How well do first-principles methods describe C24H16S2 (P21)?

### Volume
| source | value | notes |
|---|---|---|
| rVV10 | 9.976 Å³/atom | calculated |
| lab | 10.48 Å³/atom | 293 K, diffraction |